First-principles data

With r²SCAN, we obtain for La1 Rh1 Si2 (R-3m, rhombohedral) an electrical resistivity at 300 K of 38.5 μΩ cm.
Calculations on Ca1 Cu1 Ni1 Si1 (P-6m2, hexagonal) with r²SCAN yield an electrical resistivity at 300 K of 10.5 μΩ cm.
With PBEsol, we obtain for C2 Ta2 Ti1 W1 (P3m1, trigonal) (remark: doubtful) an electrical resistivity at 300 K of 41.8 μΩ cm.
Calculations on Ag1 Sr2 (I4/mmm, tetragonal) with r²SCAN yield an electrical resistivity at 300 K of 19.8 μΩ cm.
Calculations on A15 Nb3Sb (under biaxial strain of +2.4% in the (110) plane) with r²SCAN yield an electrical resistivity at 300 K of 80.1 μΩ cm. As measured, unstrained Nb3Sb (Pm-3n) has a resistivity of 70 μΩ cm (single crystal, 295 K, spot-welded leads).
With PBEsol, we obtain for δ-TiN (under biaxial strain of -1.2% in the (111) plane) an electrical resistivity at 300 K of 13.1 μΩ cm. In the lab, unstrained TiN (Fm-3m) shows a resistivity of 25 μΩ cm (bulk).
With r²SCAN, we obtain for Mg1 Ta1 Ti1 (P4/nmm, tetragonal) an electrical resistivity at 300 K of 49.9 μΩ cm.
With PBEsol, we obtain for face-centered cubic Pt an electrical resistivity at 300 K of 7.8 μΩ cm. Measurements on it find a resistivity of 10.6 μΩ cm (face-centered cubic).
Calculations on Ni1 Ru3 Sc2 (R-3m, rhombohedral) with PBEsol yield an electrical resistivity at 300 K of 34.9 μΩ cm.
With PBEsol, we obtain for PtAgCu6 (P4/mmm) an electrical resistivity at 300 K of 3.0 μΩ cm.
Calculations on ordered Ta0.5Nb0.5 (Fd-3m, cubic) with PBEsol yield an electrical resistivity at 300 K of 14.4 μΩ cm. Experimentally, Ta0.5Nb0.5 (alloy, Im-3m) has a resistivity of 16.66 μΩ cm (300 K, drawn wire).
With r²SCAN, we obtain for Ag3 La1 Si2 (Cmmm, orthorhombic) an electrical resistivity at 300 K of 32.5 μΩ cm.